Simulation summary

Formula; Symmetry; Case; Method; Remark; Result; lab value
La2 Ni1 P2; I4/mmm, No. 139; -1.5% (100) biaxial strain; DFT-r2SCAN; without LO-TO splitting; highest-frequency Γ mode without LO–TO splitting 432 cm^-1; -
Cu4 Pt1 Ti1; F-43m, No. 216; [110]–[001] shear strain: +3%; DFT-HSE06; -; "electronic DOS in a window of about ±0.2 eV centered on the Fermi energy 0.204 states/eV per atom; E_strained − E_unstrained 1.544 meV/atom; shear stress component 1.542 GPa"; -
Zn2Si; Fm-3m; +2% biaxial strain in the (001) plane; OFR2; -; cell volume per atom 16.5 Å³ per atom; -
MoCu3; P63/mmc; -; r2SCAN+rVV10; -; ΔE_f 0.36 eV/atom; -
Ca1 Ga1 Pt1 Y1; Amm2, No. 38; -; DFT-HSE06; -; ΔE_f -0.88 eV/atom; -
Ba2 La3 N3 O3 Sr1; Cm, No. 8; -; DFT-PBEsol; doubtful: it relaxed to a cell whose proportions differ from the given one's by over 8%; effective mass of electrons 0.87 m0; -
TiW3CN3; Amm2; -; DFT-r2SCAN; -; "D_calc 13.46 g cm⁻³; mean nearest-neighbor separation 2.166 angstrom; lattice parameter along the a axis 2.804 angstrom; unit-cell edge length b 5.757 angstrom; c 9.989 angstrom; ⟨d_NN⟩ (Ti site, 6-fold coordination) 2.181 angstrom"; -
AgNbO₃ (silver niobium oxide); R-3c, No. 167; -; vdW-DF2; -; computed direct gap E_g,dir 1.315 eV; AgNbO3 (Pbcm): optical gap = 2.8 eV (roughly, at an unstated temperature, by optical absorption, on a polycrystal)